BaPtGe (P213): theory against experiment

Volume. Calculations give 25.58 Å³/atom with PBEsol, 26.09 Å³/atom with r2SCAN, 26.77 Å³/atom with PBE, 26.97 Å³/atom with PET-OMat-S (machine-learned potential), 25.72 Å³/atom with r2SCAN+rVV10, 26.3 Å³/atom with PET-MAD-S 1.6 (machine-learned potential) and 25.49 Å³/atom with PET-OMAD-S (machine-learned potential). In the lab it is 25.59 Å³/atom (diffraction).

Lattice constant a. Calculations give 6.746 Å with PBEsol, 6.849 Å with PBE and 6.79 Å with r2SCAN. In the lab it is 6.747 Å (chiral cubic, single crystal, 300 K, x-ray diffraction).